| Crystal | Space group | System | Method | Volume [Å³ per atom] | lab value |
|---|---|---|---|---|---|
| U4B15 | Amm2 | - | DFT-PBE | 10.1 | - |
| B$_{3}$O$_{3}$N | R3m | - | DFT-PBE | 6.6 | - |
| Sr$_{2}$FeO$_{3}$ | Immm | - | r²SCAN+U+rVV10 | 14.8 | - |
| FrCs$_{2}$AgAt$_{4}$ | I$\bar{4}$2m | - | DFT-r2SCAN | 51.3 | - |
| TlAu$_{3}$Se$_{2}$ | P$\bar{3}$m1 | - | r²SCAN+rVV10 | 26.1 | - |
| LaPtGe | Pnma | non-spin-polarized | DFT-r2SCAN | 21.8 | - |
| Hf$_{2}$Ru$_{2}$Rh$_{4}$B | I4/mmm | - | DFT-r2SCAN | 14.2 | - |
| cubic K$_{2}$ReBr$_{6}$ | - | - | HSE06+D3 | 29.6 | volume = 31.65 Å³/atom (diffraction) |
| Ba$_{3}$InS$_{4}$Br | P$\bar{4}$3m | - | DFT-r2SCAN | 35.0 | - |
| USeS | P4/nmm | - | DFT-r2SCAN | 22.8 | - |
| GdTa$_{3}$Ge | Pmmn | - | DFT-r2SCAN | 20.1 | - |
| CrOsBr$_{8}$ | C2 | - | r²SCAN+rVV10 | 27.8 | - |